DFT results

Calculations on Ti2ZrPb3O9 (No. 6) (+1.6% (010) biaxial strain, out-of-plane dimension fixed) with PBE yield a mean nearest-neighbour distance of 2.024 Å, a min. O–1NN distance of 1.733 Å and a maximum first-shell O–neighbour separation r_max of 2.156 Å.
With PBEsol, we obtain for Re2YSiC (No. 63) (uniaxial strain ε = +1% along [001]) a V/N of 15.3 Å³/atom.
With HSE06@PBE, we obtain for Sn4S5Se3 (R3m) a calculated bandgap energy of 1.35 eV. In experiments on SnS1.25Se0.75 (alloy, P-3m1), the optical gap is 1.71 eV (300 K, piezoreflectance).
Calculations on Al8Fe4Sc (No. 139) with PBE yield a V/N of 14.2 Å³/atom.
Calculations on HfSnS4 (Cmmm) (at 0.5 GPa) with PBE yield a maximum first-shell Sn–neighbour separation r_max of 2.678 Å and a dilatation ΔV/V of -0.692 %.
Calculations on Ga2SbAs (No. 156) with PBEsol yield a wavenumber of the lowest-lying optical phonon at the Brillouin zone centre (negative if imaginary) of 40.34 cm⁻¹.
Calculations on Al2CS (R3m) with PBE+D3 yield a hole effective mass (harmonic mean over directions) of 0.479 m₀.
Calculations on TiTaSiGe (Pmmm) (-1% uniaxial strain along [100]) with PBE yield a calculated bandgap energy of 0.00 eV.
With PBE, we obtain for ZnSiO3 (No. 44) (uniaxial strain ε = -2% along [010]) a length of lattice vector a of 2.785 Å, a cell length b of 10.80 Å, a c of 5.945 Å, a crystal density of 5.253 g/cm³, a mean nearest-neighbour distance of 1.843 Å and a min. Zn–1NN distance of 1.998 Å. Experiment gives unstrained ZnSiO3 (amorphous) a density of 3.86 g/cm³ (glass).
Calculations on CsGeI2Br (Pmmm) (at 1 GPa) with PBE yield a V/N of 38.5 Å³/atom.
Calculations on AuRbC2N2 (No. 148) ((0001) biaxial strain, ε = +0.8%) with PET-OMat-S (machine-learned potential) yield an E_strain of 0.072 meV atom⁻¹ and a mean biaxial stress (tension positive) of 0.057 GPa.
Calculations on wurtzite GaN (No. 186) with PBEsol yield a Debye temperature from elastic constants of 618.6 K. Measurements on it find a Debye temperature of 608 K.
Calculations on NaNbS2 (P63/mmc) (-1.2% biaxial strain in the (10-10) plane) with PBE (remark: without LO-TO splitting) yield a maximum zone-center phonon frequency (no LO-TO splitting) of 411 cm⁻¹.
Calculations on a freestanding sheet of SnS2 with PBE0@PBE yield a calculated minimum direct energy gap of 3.485 eV.
Calculations on Zn2CdSnO4 (No. 38) with PET-OMat-S (machine-learned potential) yield a wavenumber of the lowest-lying optical phonon at the Brillouin zone centre (negative if imaginary) of -37.08 cm⁻¹.
Calculations on ferroelectric LiNbO3 (R3c) (-1% biaxial strain in the (10-10) plane) with HSE06@PBE yield a calculated minimum direct energy gap of 5.459 eV. In the lab, unstrained LiNbO3 (R3c) shows a smallest direct gap of 4.3 eV (single crystal, 298 K, direct transition).